We ran DFT-PBEsol on Zn4GeSTe4 in I4mm and found that its volume is 23.0 Å³/atom.

When Cd5Cu in Cmmm (at 8 GPa) is calculated with DFT-PBEsol, the volume is 17.4 Å³/atom.

When elpasolite GaKCs2F6 is calculated with r2SCAN-L, the volume is 18.1 Å³/atom.

We ran PET-OMAD-S+D3(BJ) (machine-learned potential) on Xe in Im-3m and found that its volume is 57.3 Å³/atom.

We ran rSCAN on Al4Ta2Zr in I4/mmm and found that its volume is 17.4 Å³/atom.

We ran PET-OMat-S (machine-learned potential) on TaLa2NaO6 in P21/c (+0.8% biaxial strain parallel to (100)) and found that its volume is 14.4 Å³/atom.

When Ta3B2 in P4/mbm is calculated with PET-OMat-S (machine-learned potential), the volume is 12.7 Å³/atom.

We ran PET-OMat-S (machine-learned potential) on USi3 in Pm-3m and found that its volume is 16.2 Å³/atom. In experiments on it, the volume is 16.36 Å³/atom (diffraction).